formula; space group; case; experiment; functional; remark; result
AsGa3InP3; Cm; -; -; r2SCAN+SOC; -; "calculated widest gap near the Fermi level 1.432 eV; calculated gap between filled and empty levels 1.432 eV"
Cu2O2ScSe2Y; P4mm; neutral Cu on the Se site (site 2 of 2), 32 atoms per supercell; -; HSE06; doubtful: the moment doesn't fit the electron count, so bands are partly filled on this k-mesh; "calculated widest gap near the Fermi level 1.057 eV; calculated gap between filled and empty levels 0.000 eV; net spin moment of the cell 0.750 μB; largest spin moment on one atom 0.045 μB"
YAlCO; R-3m; As substituting for C, 1 in 8; -; r2SCAN+D3(BJ); -; "calculated widest gap near the Fermi level 0.612 eV; calculated gap between filled and empty levels 0.000 eV"
Mg2OS; Pmmn; neutral Mg interstitial, 32 atoms per supercell; -; DD-r2SCANH; doubtful: the moment doesn't fit the electron count, so bands are partly filled on this k-mesh; "calculated widest gap near the Fermi level 3.161 eV; calculated gap between filled and empty levels 0.000 eV; net spin moment of the cell 0.750 μB; largest spin moment on one atom 0.143 μB"
AlRbS2; Ama2; Te substituting for S (5-fold site), sublattice concentration 1/16; -; HISS; -; "calculated widest gap near the Fermi level 4.201 eV; calculated gap between filled and empty levels 4.201 eV"
InNaSe2; R-3m; -; -; HSE06; -; "calculated widest gap near the Fermi level 1.864 eV; calculated gap between filled and empty levels 1.864 eV"
O4PbU; Pbcm; -; -; r2SCAN+SOC; -; "calculated widest gap near the Fermi level 1.275 eV; calculated gap between filled and empty levels 1.275 eV"
FeVO4; I-4m2; N substituting for O, 1 in 16; undoped FeVO4 (phase I, P-1): band gap 2.1 eV; HSE06; -; "calculated widest gap near the Fermi level 1.764 eV; calculated gap between filled and empty levels 1.764 eV; net spin moment of the cell 1 μB; largest spin moment on one atom 4.098 μB"
Ge3S2Se2Sn; Cm; -; -; HSE06; -; "calculated widest gap near the Fermi level 1.415 eV; calculated gap between filled and empty levels 1.415 eV"
Br6K2RbSb; R3; -; -; mTASK; -; "calculated widest gap near the Fermi level 4.298 eV; calculated gap between filled and empty levels 4.298 eV"
SrGa2Se2Te2; Cccm; neutral Sr-on-Te antisite, 28-atom cell; -; HSE06; doubtful; calculated widest gap near the Fermi level 0.631 eV
AlGaInP3; P21; -; -; HSE06; -; "calculated widest gap near the Fermi level 2.219 eV; calculated gap between filled and empty levels 2.219 eV"
Au2BaS3SeSi; P1; P substituting for S (site 3 of 3), 16.7% P doping; -; rev-vdW-DF2; -; "calculated widest gap near the Fermi level 0.642 eV; calculated gap between filled and empty levels 0.000 eV"
RbKAuSb; Ama2; neutral K-on-Au antisite, 32-atom cell; -; HSE06; -; "calculated widest gap near the Fermi level 1.090 eV; calculated gap between filled and empty levels 1.090 eV"
HfSn3O8; Cm; -; -; TASK; -; "calculated widest gap near the Fermi level 3.937 eV; calculated gap between filled and empty levels 3.937 eV"
GaLaOS2; Pbcm; P substituting for O, sublattice concentration 1/8; undoped GaLaOS2 (Pbcm): band gap 3.0 eV (diffuse reflectance); r2SCAN0; doubtful; calculated widest gap near the Fermi level 2.028 eV